Relaxed structures from a DFT study of N on Sb's site in AlSb (F-43m)

They can include metastable forms, forms that only their symmetry keeps from distorting, and reference structures, such as a clean host or a free molecule. Many lattices were held, and may come from another functional.

A supercell with the defect (32 Al, 1 N and 31 Sb atoms, charge -1, net moment 1 μB), relaxed in r2SCAN:
64
Lattice="0 12.3673 0 -12.3673 0 0 0 0 12.3673" pbc="T T T"
Al -6.217 0.004 0.007
Al -3.061 3.086 0.005
Al -12.362 6.149 0.006
Al -6.235 6.128 0.018
Al -9.281 9.309 0.006
Al -3.04 9.327 0.02
Al -11.996 0.372 0.37
Al -9.649 2.718 0.37
N -10.823 1.545 1.546
Sb -4.637 1.544 1.547
Sb -7.848 4.513 1.52
Sb -10.821 7.728 1.546
Sb -4.638 7.726 1.545
Sb -1.426 10.942 1.521
Sb -1.427 4.514 1.572
Sb -7.851 10.942 1.575
Al -9.65 0.372 2.721
Al -11.997 2.717 2.722
Al -3.063 0.001 3.088
Al -6.214 3.085 3.088
Al -9.282 6.147 3.085
Al -3.04 6.129 3.073
Al -12.363 9.306 3.088
Al -6.239 9.321 3.071
Sb -7.851 1.52 4.517
Sb -1.428 1.566 4.52
Sb -10.847 4.514 4.52
Sb -10.798 10.941 4.52
Sb -4.635 4.621 4.626
Sb -7.744 7.724 4.623
Sb -1.532 7.723 4.624
Sb -4.641 10.826 4.621
Al -6.239 0.01 6.126
Al -3.044 3.066 6.132
Al -12.35 6.128 6.133
Al -9.296 9.322 6.129
Al -12.365 0.002 6.157
Al -9.278 3.086 6.154
Al -6.186 6.178 6.181
Al -3.086 9.277 6.181
Sb -10.821 1.545 7.73
Sb -4.639 1.532 7.726
Sb -7.737 4.62 7.734
Sb -1.538 4.62 7.724
Sb -10.821 7.725 7.73
Sb -4.638 7.729 7.731
Sb -7.745 10.829 7.725
Sb -1.533 10.832 7.738
Al -9.279 0.003 9.305
Al -3.041 0.016 9.331
Al -12.364 3.088 9.304
Al -6.232 3.065 9.325
Al -9.291 6.13 9.327
Al -3.088 6.179 9.28
Al -12.348 9.323 9.33
Al -6.188 9.277 9.281
Sb -4.64 4.62 10.832
Sb -7.743 7.727 10.839
Sb -1.533 7.73 10.838
Sb -4.638 10.833 10.838
Sb -1.426 1.523 10.939
Sb -7.849 1.569 10.941
Sb -10.796 4.516 10.939
Sb -10.846 10.942 10.939

A supercell with the defect (108 Al, 1 N and 107 Sb atoms, charge -1, net moment 1 μB), relaxed in r2SCAN:
216
Lattice="0 18.5509 0 -18.5509 0 0 0 0 18.5509" pbc="T T T"
Al -12.417 -0.001 0.003
Al -6.173 0.011 0.011
Al -9.289 3.083 0.012
Al -3.044 3.091 0
Al -12.457 6.101 0.022
Al -0.004 6.139 0.002
Al -6.172 6.172 0.01
Al -15.474 9.272 0.015
Al -9.299 9.256 0.013
Al -3.082 9.265 0.004
Al -18.546 12.387 0.01
Al -12.384 12.382 0.011
Al -6.166 12.391 0.01
Al -15.463 15.509 -0.001
Al -9.29 15.472 0.013
Al -3.006 15.55 0.016
Al -18.164 0.386 0.366
Al -15.837 2.72 0.368
Sb -10.849 1.543 1.544
Sb -4.609 1.545 1.544
N -17 1.554 1.534
Sb -14.052 4.498 1.522
Sb -7.728 4.623 1.548
Sb -17.006 7.702 1.545
Sb -10.87 7.683 1.541
Sb -7.73 10.82 1.546
Sb -1.539 10.823 1.544
Sb -17.007 13.943 1.546
Sb -4.59 13.96 1.533
Sb -7.729 17.015 1.549
Sb -1.406 17.144 1.514
Sb -1.412 4.502 1.573
Sb -4.592 7.686 1.555
Sb -13.927 10.827 1.554
Sb -10.869 13.956 1.559
Sb -14.053 17.14 1.573
Al -15.834 0.389 2.702
Al -18.164 2.719 2.704
Al -9.29 0.008 3.081
Al -3.04 0.002 3.087
Al -12.412 3.087 3.089
Al -6.169 3.077 3.083
Al -15.462 6.137 3.091
Al -3.006 6.101 3.071
Al -9.285 6.169 3.084
Al -18.543 9.263 3.078
Al -12.383 9.263 3.086
Al -6.163 9.256 3.079
Al -15.473 12.385 3.087
Al -9.296 12.383 3.08
Al -3.079 12.381 3.085
Al -12.455 15.544 3.072
Al -6.169 15.468 3.084
Al 0.001 15.509 3.089
Sb -14.048 1.518 4.5
Sb -1.407 1.576 4.498
Sb -17.031 4.501 4.502
Sb -16.976 17.144 4.496
Sb -7.726 1.537 4.626
Sb -10.836 4.622 4.623
Sb -4.614 4.623 4.62
Sb -13.922 7.707 4.626
Sb -7.725 7.715 4.624
Sb -1.53 7.708 4.622
Sb -17.005 10.816 4.626
Sb -10.831 10.813 4.625
Sb -4.624 10.817 4.624
Sb -13.929 13.937 4.627
Sb -7.726 13.915 4.622
Sb -1.532 13.931 4.627
Sb -10.845 17.016 4.621
Sb -4.614 17.012 4.622
Al -18.548 0.002 6.132
Al -12.448 0.022 6.099
Al -15.459 3.088 6.135
Al -3.005 3.073 6.097
Al -18.529 6.101 6.097
Al -15.48 15.548 6.099
Al -6.166 0 6.169
Al -9.284 3.08 6.168
Al -12.371 6.171 6.176
Al -6.17 6.166 6.169
Al -15.465 9.258 6.17
Al -9.277 9.263 6.172
Al -3.077 9.262 6.169
Al -18.542 12.377 6.171
Al -12.381 12.371 6.166
Al -6.179 12.362 6.173
Al -9.285 15.466 6.162
Al -3.087 15.46 6.179
Sb -17.001 1.542 7.701
Sb -10.862 1.538 7.689
Sb -4.592 1.553 7.684
Sb -13.923 4.622 7.712
Sb -7.727 4.622 7.717
Sb -1.528 4.624 7.705
Sb -17.013 7.683 7.686
Sb -10.823 7.714 7.726
Sb -4.628 7.717 7.72
Sb -13.923 10.813 7.718
Sb -7.727 10.809 7.719
Sb -1.533 10.818 7.718
Sb -10.825 13.91 7.714
Sb -4.636 13.911 7.728
Sb -16.995 13.958 7.686
Sb -13.924 17.02 7.706
Sb -7.729 17.008 7.713
Sb -1.531 17.013 7.708
Al -15.462 0.012 9.263
Al -9.288 0.009 9.251
Al -3.077 0.004 9.259
Al -18.536 3.081 9.259
Al -12.374 3.088 9.266
Al -6.163 3.079 9.254
Al -15.463 6.17 9.263
Al -9.276 6.166 9.276
Al -3.077 6.167 9.262
Al -18.538 9.256 9.256
Al -12.372 9.267 9.273
Al -6.178 9.264 9.272
Al -15.463 12.387 9.255
Al -9.275 12.364 9.267
Al -3.081 12.368 9.274
Al -18.542 15.473 9.265
Al -12.372 15.471 9.256
Al -6.182 15.466 9.273
Sb -13.916 1.546 10.823
Sb -7.73 1.547 10.822
Sb -1.534 1.546 10.815
Sb -17.001 4.624 10.822
Sb -10.831 4.626 10.832
Sb -4.627 4.624 10.818
Sb -13.92 7.715 10.825
Sb -7.729 7.716 10.823
Sb -1.534 7.718 10.819
Sb -17.003 10.822 10.822
Sb -10.823 10.818 10.821
Sb -4.635 10.82 10.822
Sb -13.918 13.928 10.819
Sb -7.73 13.914 10.82
Sb -1.538 13.929 10.823
Sb -17.001 17.02 10.822
Sb -10.826 17.017 10.816
Sb -4.632 17.022 10.819
Al -18.542 0.013 12.378
Al -12.376 0.002 12.377
Al -6.167 0.013 12.387
Al -15.464 3.082 12.381
Al -9.293 3.08 12.393
Al -3.078 3.084 12.376
Al -18.542 6.172 12.378
Al -12.377 6.173 12.387
Al -6.181 6.17 12.371
Al -15.465 9.258 12.387
Al -9.277 9.269 12.374
Al -3.08 9.275 12.368
Al -18.54 12.392 12.383
Al -12.375 12.368 12.367
Al -6.182 12.369 12.374
Al -15.463 15.473 12.378
Al -9.275 15.468 12.367
Al -3.084 15.479 12.376
Sb -17.005 1.546 13.939
Sb -13.931 4.628 13.942
Sb -7.732 4.628 13.931
Sb -1.537 4.628 13.929
Sb -10.829 7.727 13.931
Sb -4.637 7.729 13.915
Sb -13.925 10.826 13.928
Sb -7.731 10.82 13.927
Sb -1.537 10.831 13.923
Sb -10.822 13.915 13.915
Sb -4.638 13.929 13.919
Sb -13.922 17.015 13.932
Sb -7.733 17.02 13.924
Sb -1.535 17.023 13.933
Sb -4.597 1.54 13.955
Sb -10.867 1.551 13.96
Sb -16.998 7.691 13.959
Sb -17.014 13.96 13.956
Al -15.459 0.002 15.502
Al -9.289 0.007 15.477
Al -3.01 0.024 15.54
Al -12.45 3.076 15.545
Al -6.171 3.087 15.474
Al -0.002 3.09 15.5
Al -15.481 6.107 15.548
Al -9.287 6.174 15.479
Al -3.09 6.179 15.462
Al -18.548 9.271 15.471
Al -12.383 9.27 15.478
Al -6.181 9.274 15.474
Al -15.468 12.384 15.473
Al -9.279 12.37 15.473
Al -3.084 12.387 15.469
Al -18.533 15.547 15.537
Al -12.369 15.463 15.464
Al -6.177 15.478 15.475
Sb -7.731 1.548 17.019
Sb -10.845 4.627 17.026
Sb -4.621 4.629 17.02
Sb -13.932 7.714 17.027
Sb -7.731 7.721 17.023
Sb -1.538 7.712 17.013
Sb -17.01 10.829 17.018
Sb -10.835 10.825 17.024
Sb -4.628 10.828 17.017
Sb -13.924 13.934 17.017
Sb -7.734 13.928 17.019
Sb -1.534 13.941 17.015
Sb -10.841 17.015 17.021
Sb -4.618 17.024 17.02
Sb -1.411 1.52 17.136
Sb -14.049 1.572 17.139
Sb -16.988 4.505 17.136
Sb -17.032 17.14 17.132

A supercell with the defect (32 Al, 1 N and 31 Sb atoms, charge -1, net moment 1 μB), relaxed in HSE06 with r2SCAN's correction to the forces for the k-mesh:
64
Lattice="0 12.3073 0 -12.3073 0 0 0 0 12.3073" pbc="T T T"
Al -6.181 0.008 0.005
Al -3.042 3.078 -0.001
Al -12.299 6.124 0.005
Al -6.204 6.102 0.016
Al -9.229 9.264 -0.001
Al -3.023 9.282 0.017
Al -11.944 0.361 0.36
Al -9.596 2.71 0.363
N -10.773 1.534 1.533
Sb -4.609 1.544 1.535
Sb -7.809 4.497 1.511
Sb -10.763 7.696 1.535
Sb -4.612 7.69 1.534
Sb -1.421 10.886 1.514
Sb -1.419 4.499 1.563
Sb -7.807 10.887 1.561
Al -9.596 0.363 2.71
Al -11.945 2.708 2.711
Al -3.046 0.005 3.071
Al -6.182 3.074 3.07
Al -9.234 6.123 3.07
Al -3.026 6.102 3.058
Al -12.3 9.26 3.071
Al -6.203 9.278 3.054
Sb -7.807 1.514 4.494
Sb -1.423 1.561 4.501
Sb -10.794 4.497 4.495
Sb -10.744 10.886 4.498
Sb -4.613 4.604 4.605
Sb -7.703 7.693 4.602
Sb -1.526 7.689 4.602
Sb -4.618 10.78 4.6
Al -12.3 0.006 6.126
Al -6.206 0.015 6.1
Al -9.229 3.076 6.118
Al -3.028 3.057 6.104
Al -12.29 6.1 6.101
Al -3.068 9.238 6.147
Al -9.248 9.28 6.099
Al -6.153 6.155 6.151
Sb -10.762 1.543 7.689
Sb -4.616 1.532 7.691
Sb -7.7 4.605 7.694
Sb -1.529 4.602 7.69
Sb -10.767 7.688 7.687
Sb -4.609 7.698 7.689
Sb -7.705 10.777 7.689
Sb -1.523 10.78 7.698
Al -3.073 6.153 9.232
Al -6.154 9.234 9.232
Al -9.232 0.006 9.258
Al -3.025 0.016 9.282
Al -12.3 3.073 9.259
Al -6.203 3.056 9.279
Al -9.248 6.101 9.279
Al -12.285 9.277 9.279
Sb -4.618 4.605 10.777
Sb -7.702 7.688 10.777
Sb -1.525 7.693 10.781
Sb -4.613 10.78 10.783
Sb -1.42 1.514 10.884
Sb -7.809 1.564 10.886
Sb -10.743 4.498 10.886
Sb -10.791 10.886 10.882

A supercell with the defect (32 Al, 1 N and 31 Sb atoms, charge -1, net moment 1 μB), relaxed in PBEsol with r2SCAN's correction to the forces for the k-mesh:
64
Lattice="0 12.3379 0 -12.3379 0 0 0 0 12.3379" pbc="T T T"
Al -6.198 0.014 0.008
Al -3.046 3.085 -0.001
Al -12.326 6.141 0.01
Al -6.22 6.108 0.012
Al -9.251 9.293 0
Al -3.028 9.305 0.02
Al -11.96 0.37 0.37
Al -9.629 2.71 0.372
N -10.797 1.538 1.543
Sb -4.623 1.556 1.542
Sb -7.838 4.5 1.507
Sb -10.794 7.728 1.543
Sb -4.623 7.699 1.535
Sb -1.419 10.924 1.51
Sb -1.412 4.499 1.573
Sb -7.832 10.924 1.574
Al -9.628 0.372 2.709
Al -11.963 2.707 2.709
Al -3.053 0.009 3.076
Al -6.204 3.085 3.08
Al -9.261 6.138 3.072
Al -3.029 6.109 3.064
Al -12.335 9.295 3.085
Al -6.219 9.298 3.056
Sb -7.838 1.511 4.496
Sb -1.417 1.572 4.502
Sb -10.826 4.5 4.496
Sb -10.763 10.926 4.509
Sb -4.625 4.612 4.617
Sb -7.723 7.708 4.609
Sb -1.529 7.705 4.612
Sb -4.628 10.802 4.605
Al -12.331 0.011 6.144
Al -6.225 0.011 6.106
Al -9.253 3.084 6.13
Al -3.036 3.056 6.116
Al -12.321 6.107 6.111
Al -9.272 9.302 6.112
Al -6.166 6.171 6.168
Al -3.074 9.262 6.162
Sb -4.627 1.524 7.709
Sb -10.794 1.558 7.711
Sb -7.715 4.61 7.71
Sb -1.537 4.61 7.707
Sb -10.793 7.698 7.704
Sb -4.625 7.727 7.711
Sb -7.729 10.808 7.707
Sb -1.523 10.807 7.721
Al -9.258 0.013 9.28
Al -3.026 0.016 9.312
Al -12.335 3.088 9.288
Al -6.218 3.054 9.3
Al -9.268 6.111 9.302
Al -3.082 6.172 9.252
Al -12.31 9.298 9.304
Al -6.175 9.263 9.26
Sb -4.627 4.609 10.797
Sb -7.724 7.706 10.808
Sb -1.526 7.711 10.81
Sb -4.625 10.81 10.815
Sb -1.412 1.512 10.923
Sb -7.837 1.575 10.921
Sb -10.763 4.505 10.922
Sb -10.822 10.921 10.913
